SrPt2B2C [I4/mmm] / LDA / V/N: 13.1 A^3/atom
cubic hafnium rhodium phosphide (HfRhP) [F-43m] / LDA / harmonic mean of the directional hole effective masses: 0.331 mₑ / VRH shear modulus G: 62.75 GPa / E_Hill: 169.8 GPa / stiffness matrix element C11: 249.6 GPa / stiffness matrix element C12: 163.1 GPa
trigonal GeSiC [P-3m1] / PBEsol / formation enthalpy: 0.50 eV per atom
tetragonal intermetallic WAu3 [P4/nmm] / HSE06 / formation enthalpy: 0.24 eV per atom
tetragonal silver thiogallate, uniaxially strained by +1.5% along [001] / LDA / lowest zone-center optical phonon frequency (negative if imaginary): 37.80 cm-1
Ca3WO6 [C2/m], -3% uniaxial strain along [100] / PBEsol / E_strained − E_unstrained: 7.236 meV atom⁻¹ / longitudinal stress in uniaxial tension (+) or compression (−): -6.015 GPa
monoclinic BiSb3Te6 [Pm] / LDA / V/N: 31.4 A^3/atom
monoclinic PbSnTeSe [P2_1/m] / HISS+SOC / calculated band gap: 0.63 eV
tetragonal CaMn2Si2N [I4/mmm] / MACE-MPA-0 (machine-learned potential) (remark: not the ground state) / VRH shear modulus G: 42.95 GPa / E_Hill: 116.7 GPa / stiffness matrix element C11: 138.1 GPa / stiffness matrix element C12: 117.6 GPa / stiffness matrix element C13: 116.0 GPa / stiffness matrix element C33: 359.5 GPa
RbLaSnBr6 [P312] / HSE06 / calculated band gap: 4.30 eV
tetragonal magnesium indium tin arsenide (MgIn2SnAs4) [I-42m] / MACE-MPA-0+D3(BJ) (machine-learned potential) / VRH shear modulus G: 18.25 GPa / E_Hill: 49.59 GPa / stiffness matrix element C11: 73.04 GPa / stiffness matrix element C12: 52.95 GPa / stiffness matrix element C13: 51.63 GPa / stiffness matrix element C33: 68.94 GPa
orthorhombic CdMg2S2Se [Imm2] / r²SCAN / lowest zone-center optical phonon frequency (negative if imaginary): 66.99 cm-1 / average high-frequency dielectric constant: 4.471 / long-wavelength refractive index n∞ averaged over polarisation directions: 2.114
hexagonal diamond silicon, under biaxial strain of -1.5% in the (0001) plane / r²SCAN (remark: without LO-TO splitting) / highest-frequency Γ mode without LO–TO splitting: 528 cm-1; vs lab value: unstrained Si (4-layer polytype, P63/mmc): highest zone-centre phonon 516 cm⁻¹ (powder, Raman at room temperature)
Sr3N2 [C2/m] / optPBE-vdW / formation enthalpy: -0.65 eV per atom; vs lab value: Sr3N2 (phase not stated): formation enthalpy -93.4 kcal/mol (298 K)
rock-salt silver(I) chloride [Fm-3m], uniaxially strained by +1.6% along [111] / r²SCAN / E_strained − E_unstrained: 0.282 meV atom⁻¹ / longitudinal stress in uniaxial tension (+) or compression (−): 0.270 GPa
wolframite-type ScNbO4 [P2/c], on the lattice of InNbO4 / PBEsol / calculated band gap: 3.41 eV; vs lab value: unstrained ScNbO4 (monoclinic wolframite-type, P2/c): band gap 4.8 eV (powder, UV-vis diffuse reflectance)